Mg1 O8 Sn7 in I4mm was studied in DFT (LDA), where its volume equals 17 Å³ per atom.

Hf1 Si4 W2 Zr1 in Pm was studied in AM05, where its volume equals 15 Å³ per atom.

Ni1 Pd2 Pt1 Si4 in Pm (under biaxial strain of -2% in the (001) plane) was studied in DFT (LDA), where its volume equals 13 Å³ per atom.

Within MACE-MPA-0 (machine-learned potential), pyrochlore silver tantalate is found to have a volume of 15 Å³ per atom. In the lab, AgTaO3 (R3c) shows a volume of 12.10 Å³/atom (diffraction).

3R-copper aluminum dioxide was studied in DFT-PBEsol, where its volume equals 10 Å³ per atom. Experiment gives CuAlO2 (R-3m) a volume of 10.04 Å³/atom (diffraction).

Within PET-OMat-S (machine-learned potential), PdNiGeSi in Pmc21 is found to have a volume of 14 Å³ per atom.

cubic MnZrF6 in Fm-3m was studied in PET-OMat-S (machine-learned potential), where its volume equals 18 Å³ per atom.

In4Ga3BN8 in Pm was studied in PET-OMat-S (machine-learned potential), where its volume equals 13 Å³ per atom.

Within PET-OMAD-S+D3(BJ) (machine-learned potential), As1 K4 Li2 P1 in Amm2 is found to have a volume of 27 Å³ per atom.

Within DFT-PBE, Cr2 Nb1 Si6 in C222 is found to have a volume of 13 Å³ per atom.

Mo1 S9 W2 in Cmmm was studied in PET-OMAD-S (machine-learned potential), where its volume equals 27 Å³ per atom.

Within DFT-PBE, C1 Cr1 Hf1 N1 in Cm is found to have a volume of 11 Å³ per atom.

Mo1 Nb1 Si4 Ti2 in Pmm2 was studied in MS2, where its volume equals 15 Å³ per atom.

Ag5 Cu1 Ga1 Sn1 in Pmm2 (at 7.5 GPa) was studied in DFT-PBE, where its volume equals 16 Å³ per atom.

Within SevenNet-0 (machine-learned potential), Co1 Mn2 Ni1 in P2/m (under biaxial strain of +1.2% in the (001) plane) is found to have a volume of 11 Å³ per atom.

Within CHGNet 0.3.0 (machine-learned potential), KAsF6 in R-3 is found to have a volume of 17 Å³ per atom. In experiments on KAsF6 (R-3m), the volume is 14.11 Å³/atom (diffraction).

Fe6PtNi in P4/mmm (+0.75% uniaxial strain along [110]) was studied in DFT-PBEsol, where its volume equals 12 Å³ per atom.

La1 Pt3 Zn2 in Cmmm ([010] axis strained uniaxially by +0.8%) was studied in PET-OMat-S (machine-learned potential), where its volume equals 19 Å³ per atom.

Within PET-OMat-S (machine-learned potential), hafnium zirconate in Cm is found to have a volume of 15 Å³ per atom.

tetragonal BaFe2As2 in I4/mmm was studied in DFT-PBE (remark: doubtful), where its volume equals 20 Å³ per atom. When BaFe2As2 (I4/mmm) is measured, the volume is 20.43 Å³/atom (293 K, diffraction).

Ge3Sn in P-4m2 (-2.4% uniaxial strain along [110]) was studied in DFT (LDA), where its volume equals 24 Å³ per atom.

SnSi2CGe2 in P3m1 (-1% uniaxial strain along [0001]) was studied in PET-OMat-S (machine-learned potential), where its volume equals 20 Å³ per atom.

zirconium titanate in Pc (under biaxial strain of -3.6% in the (010) plane) was studied in CHGNet 0.3.0 (machine-learned potential), where its volume equals 11 Å³ per atom.

Within PET-OMat-S (machine-learned potential), Al2 La1 O6 Y1 in I4̄2m is found to have a volume of 11 Å³ per atom.